Within PBEsol, PY [Fm-3m, #225] (lattice parameters set to ErP values) is found to have a N(E) within ~0.2 eV of EF of 0.118 states/eV per atom. Si2Sn [I4/mmm, #139] was studied in PBEsol, where its N(E) within ~0.2 eV of EF equals 0.457 states/eV per atom and its total energy with respect to the P3m1 structure equals 145.3 meV/atom. L10 NiZn [P4/mmm] (+2% biaxial strain in the (001) plane) was studied in r2SCAN, where its N(E) within ~0.2 eV of EF equals 0.317 states/eV per atom and its mean magnitude of the group velocity on the Fermi surface equals 7.134 10⁵ m/s. delta-WN [P-6m2] (+0.5% uniaxial strain along [1-100]) was studied in PBEsol, where its N(E) within ~0.2 eV of EF equals 0.495 states/eV per atom, its mean magnitude of the group velocity on the Fermi surface equals 7.237 10⁵ m/s, its strain energy equals 0.410 meV/atom and its uniaxial stress (tension positive) equals 2.693 GPa. Within vdW-DF-cx, CuMgSSe [P3m1, #156] is found to have a N(E) within ~0.2 eV of EF of 0.569 states/eV per atom and a mean magnitude of the group velocity on the Fermi surface of 3.305 10⁵ m/s. Within LAK, ordered Ta0.5Nb0.5As0.5P0.5 [Imm2, #44] (ε_biax = -3.6% in the (010) plane) is found to have a N(E) within ~0.2 eV of EF of 0.119 states/eV per atom, a strain energy of 41.87 meV/atom and an avg. in-plane stress (+ = tension) of -11.35 GPa. rock-salt FeO ([110]–[001] shear strain: +3.38%) was studied in r2SCAN, where its N(E) within ~0.2 eV of EF equals 0.610 states/eV per atom, its mean magnitude of the group velocity on the Fermi surface equals 3.190 10⁵ m/s, its spin polarization around the Fermi energy equals -99.93 %, its highest spin magnetic moment among all atomic sites equals 3.678 μB, its strain energy equals 1.477 meV/atom and its tangential stress equals 1.495 GPa. Experiment gives FeO (Fm-3m) an ordered moment of 4.03 μB (for Fe, for the composition Fe₀.₉₉O, at 8 K, by neutron diffraction, on a powder). Within PBEsol, AsCuF3Li4 [P6/mmm, #191] (uniaxial [0001] strain of +2.25%, laterally clamped) is found to have a N(E) within ~0.2 eV of EF of 0.454 states/eV per atom and a strain energy of 1.780 meV/atom. Within PBEsol, NiSiV [F-43m, #216] (lattice parameters set to TaNiSi values) is found to have a N(E) within ~0.2 eV of EF of 1.400 states/eV per atom, a mean magnitude of the group velocity on the Fermi surface of 1.189 10⁵ m/s, a spin polarization around the Fermi energy of 87.71 %, a modulus of rigidity (Hill average) of 63.49 GPa, a Young's modulus (Voigt–Reuss–Hill average) of 160.4 GPa and a C11 of 175.8 GPa. Within LDA, FeLiP [P4/nmm, #129] (uniaxially strained by +3% along [001]) is found to have a N(E) within ~0.2 eV of EF of 0.515 states/eV per atom, a strain energy of 3.578 meV/atom and a uniaxial stress (tension positive) of 3.117 GPa. C3Hf2W [I4/mmm, #139] was studied in PBEsol, where its N(E) within ~0.2 eV of EF equals 0.345 states/eV per atom, its modulus of rigidity (Hill average) equals 200.1 GPa, its Young's modulus (Voigt–Reuss–Hill average) equals 488.5 GPa, its C11 equals 517.4 GPa, its C12 equals 231.5 GPa and its C13 equals 117.2 GPa. Within revPBE, AuLi3 [Pm-3m] is found to have a N(E) within ~0.2 eV of EF of 0.337 states/eV per atom, a modulus of rigidity (Hill average) of 16.55 GPa, a Young's modulus (Voigt–Reuss–Hill average) of 43.05 GPa, a C11 of 49.37 GPa, a C12 of 29.24 GPa and a C44 of 23.11 GPa.